According to HSE06, normal spinel Mg2O4Ti has an enthalpy of formation of -3.01 eV atom⁻¹. When it is measured, the formation enthalpy is -2164 kJ/mol (298 K). According to r²SCAN, CsCdAlTe3 in C2221 has an enthalpy of formation of -0.80 eV atom⁻¹. According to r²SCAN, intermetallic PmMg15Sn8 in F-43m has an enthalpy of formation of -0.27 eV atom⁻¹. At the r²SCAN level, KSbSe2 in C2/c shows an enthalpy of formation of -0.83 eV atom⁻¹. At the r²SCAN level, SnRuF8 in P4/mmm shows an enthalpy of formation of -2.24 eV atom⁻¹. At the r²SCAN+U level, scandium chromium fluoride (ScCrF5) in C2/c shows an enthalpy of formation of -3.58 eV atom⁻¹. At the r²SCAN+U level, FeV3O9 in Pnma shows an enthalpy of formation of -2.15 eV atom⁻¹. According to r²SCAN+rVV10, FeBr3 in R-3c has an enthalpy of formation of -0.61 eV atom⁻¹. In experiments on FeBr3 (R-3), the formation enthalpy is -264 kJ/mol (at 298 K, by calorimetry). At the r²SCAN level, intermetallic RuIr3 in I4/mmm shows an enthalpy of formation of -0.04 eV atom⁻¹. According to r²SCAN+U, potassium thallium nickel chloride (K2Tl2Ni3Cl10) in I4/mmm has an enthalpy of formation of -1.33 eV atom⁻¹. According to r²SCAN, Ag2FeO3 in C2 has an enthalpy of formation of -0.76 eV atom⁻¹. According to PBE, nickel molybdenum oxide (NiMo2O7) in R-3 has an enthalpy of formation of -1.74 eV atom⁻¹. According to r²SCAN+rVV10, cesium rubidium calcium chloride (Cs2RbCaCl5) in I4/mcm has an enthalpy of formation of -2.40 eV atom⁻¹. According to r²SCAN, Cl4CrI2W in P-1 has an enthalpy of formation of -0.91 eV atom⁻¹. At the PBE level, LiNi2Si in Fm-3m shows an enthalpy of formation of -0.51 eV atom⁻¹. At the HSE06 level, CsTh2Te6 in Amm2 shows an enthalpy of formation of -1.31 eV atom⁻¹.